Simulation summary

We ran MS-B86bl on Ba$_2$IrO$_4$ [I4/mmm, #139] and found that its average DOS within approximately ±0.4 eV of the Fermi level is 0.457 states/eV per atom.
We ran DFT-PBEsol on Ti$_8$Ir$_2$Ga [C2/m, #12] and found that its Θ$_D$ (elastic) is 351.4 K.
When neutral antisite Cu on the Al sublattice in CrCuAl$_2$ [P4/mmm, #123] (32-atom simulation cell, with respect to the elemental phases) is calculated with DFT-HSE06 (remark: doubtful: it includes the strain energy of another functional's geometry), the defect formation enthalpy ΔH$_f$ is 0.7 eV.
When a neutral In monovacancy in Pd$_8$In$_2$Bi [P4/mmm, #123] (simulation box of 33 atoms) is calculated with DFT-HSE06, the average DOS within approximately ±0.4 eV of the Fermi level is 0.394 states/eV per atom.
We ran PBEsol+DMFT on a (010) slab of Ru$_2$PtCuAl$_2$ [Cmmm, #65] (slab thickness = 12.6 Å) and found that its computed E$_g$ is 0.0 eV.
We ran DFT (LDA) on a neutral S monovacancy (site 1 of 4) in TaNb$_2$MoS$_8$ [Pmm2, #25] (simulation box of 24 atoms) (remark: doubtful: the average over energy may be far from the value at the Fermi level itself, and can even change the other way) and found that its average DOS within approximately ±0.4 eV of the Fermi level is 0.538 states/eV per atom.
When Ba$_2$La$_6$Te$_3$S$_5$ [Imm2, #44] is calculated with vdW-DF3-opt2, the average DOS within approximately ±0.4 eV of the Fermi level is 0.565 states/eV per atom.
When a (001) slab of NbVSi [Pnma, #62] (slab thickness = 7.9 Å) is calculated with N12 (remark: doubtful: it includes the strain energy of another functional's geometry), the γ$_{surf}$ is 3.2 J/m^2.
When substitutional Au on the Pt site in Fe$_6$CoPt [Pmmm, #47] (1 of 4 replaced) is calculated with DFT-PBEsol, the substitutional energy is 1.0 eV.
When BaMg$_2$AgSi [Fmm2, #42] is calculated with MS-PBEl, the volume per atom is 26 Å³/atom.
We ran r2SCAN+D3(BJ) on the (001) surface of Ca2NF [Fd-3m] (9.9 Å film) and found that its electron affinity χ is 1.3 eV.
We ran DFT-r2SCAN on Fe4Zn3 [I4/mmm] (remark: doubtful) and found that its volume per atom is 13 Å³/atom.
We ran DFT-HSE06 on Pt substituting for Sn in CaSnO3 [R-3] (1 in 8) and found that its computed largest spacing between adjacent energy levels near the Fermi level is 4.142 eV and its computed gap between the highest occupied and lowest unoccupied levels is 4.142 eV. Measurements on undoped CaSnO3 (R-3) find a band gap of 4.4 eV (powder, optical absorption).
When Sc3Mn2IrSn3 [Amm2] is calculated with PET-OMat-S (machine-learned potential), the volume per atom is 20 Å³/atom.
When substitutional Sb on the In site in delafossite silver indium oxide (14.3% Sb doping) is calculated with DD-PBE0, the computed largest spacing between adjacent energy levels near the Fermi level is 1.238 eV and the computed gap between the highest occupied and lowest unoccupied levels is 1.238 eV. In experiments on undoped AgInO2 (α, delafossite, R-3m), the band gap is 1.92 eV.
We ran PET-OMAD-S+D3(BJ) (machine-learned potential) on Sb2Te2SeS [P-1] and found that its bulk modulus is 40 GPa.